Calculated properties

CsRbOs4O12 (I-4m2) / DFT-PBEsol / volume: 14.4 Å³ per atom
Hf3SnO8 (P-43m) / DFT-PBE / density: 9.644 g/cm³ / mean distance to the nearest neighbour: 2.073 Å / lattice constant a: 5.126 Å / mean distance from the Sn site to its 4 nearest neighbours: 1.994 Å
WMoSe3Te (P3m1) / HSE06@PBE (remark: doubtful: the step to a band edge, which was taken from another method's bands, may not hold here) / computed band gap: 0.96 eV
LiNaClBr (R3m), (0001) in-plane biaxial strain of +3% / DFT-PBEsol / energy relative to the unstrained cell: 4.975 meV/atom / mean in-plane stress, positive in tension: 1.362 GPa
SnSeN2S (I-4m2), under uniaxial strain of +2% in the [110] direction / WC / energy relative to the unstrained cell: 1.915 meV/atom / uniaxial stress, positive in tension: 2.109 GPa
Al2PAs (R3m), (0001) in-plane biaxial strain of +1.2% / PET-OMat-S (machine-learned potential) / volume: 22.6 Å³ per atom
Pb2ZnH6 (I4/mmm) / PET-OMAD-S (machine-learned potential) (remark: without LO-TO splitting) / highest zone-center phonon: 1268 cm⁻¹
WV3O8 (Pmmm) / PW91 / density of states within about 0.4 eV of the Fermi level: 0.491 states/eV per atom / spin polarisation near the Fermi level: 78.29 % / largest spin moment on one atom: 1.567 μB
tin tetrachloride (P2/c) / PBE+D3(BJ) (remark: doubtful) / mean distance to the nearest neighbour: 2.414 Å / lattice constant a: 6.350 Å
FeIr (R-3m), +3% biaxial strain in the (0001) plane / DFT-PBE (remark: doubtful: the average over energy may be far from the value at the Fermi level itself, and can even change the other way) / density of states within about 0.4 eV of the Fermi level: 0.970 states/eV per atom
AlTaO4 (P1), Cm order with 62% unlike pairs / DFT (LDA) (remark: doubtful: it includes the strain energy of another functional's geometry) / energy relative to the Cmc21 order: -60.52 meV/atom
SiGe (I-4m2) / DFT (LDA) / density of states within about 0.2 eV of the Fermi level: 0.360 states/eV per atom
TiMoN2 (P4/mmm) / DFT-PBEsol / lowest optical phonon at the zone centre (negative if imaginary): -222.3 cm⁻¹
β-GaAlO3, [001], [010] shear strain component = +5.4% / DFT-PBE (remark: doubtful) / hole mass (harmonic mean over directions): 4.019 m_e
WMoSe4 (Cc) / rev-vdW-DF2 / lattice constant a: 13.57 Å / lattice constant b: 6.614 Å / lattice constant c: 5.728 Å / density: 8.019 g/cm³ / mean distance to the nearest neighbour: 2.541 Å / β of the conventional cell: 106.3 °
TaNb2VO10 (Pm) / PBEsol0 / computed smallest direct gap: 3.334 eV
antifluorite sodium sulfide, (001) in-plane biaxial strain of +1.6% / HSE06@PBE / computed band gap: 3.28 eV
NiCu3 (R-3m), +1% biaxial strain in the (0001) plane, other dimensions held / DFT (LDA) / density of states within about 0.2 eV of the Fermi level: 0.545 states/eV per atom / mean Fermi velocity: 5.230 10⁵ m/s / energy relative to the unstrained cell: 3.378 meV/atom / mean in-plane stress, positive in tension: 4.677 GPa
InGaN2 (P3m1), -3% biaxial strain in the (11-20) plane / revPBE+D3(BJ) / hole mass (harmonic mean over directions): 0.165 m_e
iron(II) oxide (Fm-3m), (001) in-plane biaxial strain of +1% / DFT (LDA) / magnetic moment: 1.88 μB per atom
Sn (Pm-3m), at 1 GPa / DFT-r2SCAN / shear modulus (Hill average): 17.32 GPa / Young's modulus (Hill average): 47.23 GPa / elastic constant C11: 133.8 GPa / elastic constant C12: 19.55 GPa / elastic constant C44: 5.44 GPa / Poisson's ratio (Hill average): 0.363; vs experiment: Sn (I41/amd) at ambient pressure: Poisson's ratio 0.34 (polycrystal, rolled); Sn (β, I41/amd) at ambient pressure: Young's modulus 50 GPa; Sn (β-Sn (white), I41/amd) at ambient pressure: shear modulus 19.9 GPa
TaMo3S8 (Imm2), (010) in-plane biaxial strain of -1.5% / GFN1-xTB (tight binding) (remark: doubtful: it relaxed to a cell whose proportions differ from the given one's by over 8%) / volume: 17.0 Å³ per atom
PbSnSSe (R3m) / optB88-vdW / elastic constant C44: 16.69 GPa / Poisson's ratio (Hill average): 0.286 / longitudinal speed of sound in a polycrystal: 3.095 km/s / transverse speed of sound in a polycrystal: 1.695 km/s / elastic Debye temperature: 183.8 K
Mg2TiO4 (P-3m1) / MACE-MPA-0 (machine-learned potential) (remark: without LO-TO splitting) / highest zone-center phonon: 738 cm⁻¹; vs experiment: Mg2TiO4 (alloy, Fd-3m): highest zone-centre phonon 728 cm⁻¹ (Raman spectroscopy)